[LAK] bismuth oxyselenide in I4/mmm, shear strain of +0.75% between the [001] and [100] directions: electron effective mass = 0.20 electron masses; vs expt.: unstrained Bi2O2Se (body-centred tetragonal, I4/mmm): electron mass = 0.14 m_e (single crystal, in the basal plane, 10 K, ARPES)
[GGA-PBEsol] ordered Na0.5Li0.5ScS2 in P3m1: electron effective mass = 0.77 electron masses
[HSE] β-triberyllium dinitride, +1.5% isotropic strain within the (0001) plane: electron effective mass = 0.34 electron masses
[rev-vdW-DF2] SnGeSe2 in Pmn21, +0.5% uniaxial strain along [100] (remark: doubtful): electron effective mass = 0.23 electron masses
[LDA] CoI3 in C2/m, +0.8% uniaxial deformation along [010] (remark: doubtful): electron effective mass = 0.96 electron masses
[r²SCAN] Li4SrCS in P-6m2: electron effective mass = 0.30 electron masses
[GGA-PBEsol] ordered Hg0.25Zn0.75S0.25Se0.75 in Cm, +2.4% isotropic strain within the (001) plane: electron effective mass = 0.06 electron masses
[r²SCAN] carbon dioxide in Pbcn, 1 GPa: electron effective mass = 0.71 electron masses